{"compound": "RbSrInO3", "space_group": "Cmcm", "method": "r²SCAN + SOC", "E_g (r2SCAN+SOC) [eV]": 2.68}
{"compound": "C15H12ClFN2O5", "space_group": "P-1", "method": "r²SCAN + SOC", "E_g (r2SCAN+SOC) [eV]": 2.14}
{"compound": "C4H12N6", "space_group": "P21/c", "method": "r²SCAN + SOC", "E_g (r2SCAN+SOC) [eV]": 4.92}
{"compound": "SnS", "space_group": "Cmc21", "experiment": "SnS (orthorhombic layered, Pnma): band gap = 1.15 eV (80 K, optical absorption)", "method": "r²SCAN + SOC", "E_g (r2SCAN+SOC) [eV]": 1.10}
{"compound": "NbBr3Cl", "space_group": "C2/m", "method": "r²SCAN + SOC", "E_g (r2SCAN+SOC) [eV]": 1.06}
{"compound": "Ba3Y2UO9", "space_group": "P-3m1", "method": "r²SCAN + SOC", "E_g (r2SCAN+SOC) [eV]": 1.97}
{"compound": "TiP2O7", "space_group": "P21", "method": "r²SCAN + SOC", "E_g (r2SCAN+SOC) [eV]": 3.32}
{"compound": "CsAuSnS3", "space_group": "C2/m", "method": "r²SCAN + SOC", "E_g (r2SCAN+SOC) [eV]": 1.88}
{"compound": "C15H12Br2O", "space_group": "Cc", "method": "r²SCAN + SOC", "E_g (r2SCAN+SOC) [eV]": 3.08}
{"compound": "AgZrVO5", "space_group": "C2/c", "method": "r²SCAN + SOC", "E_g (r2SCAN+SOC) [eV]": 2.23}
{"compound": "Zn2PdCl8", "space_group": "C2/m", "method": "r²SCAN + SOC", "E_g (r2SCAN+SOC) [eV]": 1.33}
{"compound": "LaIBrF", "space_group": "R3m", "method": "r²SCAN + SOC", "E_g (r2SCAN+SOC) [eV]": 2.97}
{"compound": "BaCa2V2O8", "space_group": "R-3m", "method": "r²SCAN + SOC", "E_g (r2SCAN+SOC) [eV]": 3.94}
{"compound": "Ca2HgSn", "space_group": "Fm-3m", "method": "r²SCAN + SOC", "E_g (r2SCAN+SOC) [eV]": 0.00}
{"compound": "zinc-blende BeSe", "space_group": "F-43m", "experiment": "band gap = 4.3 eV (adamantine, 300 K)", "method": "r²SCAN + SOC", "E_g (r2SCAN+SOC) [eV]": 2.98}
{"compound": "C2H10Cr2N2O7", "space_group": "C2/c", "method": "r²SCAN + SOC", "E_g (r2SCAN+SOC) [eV]": 3.03}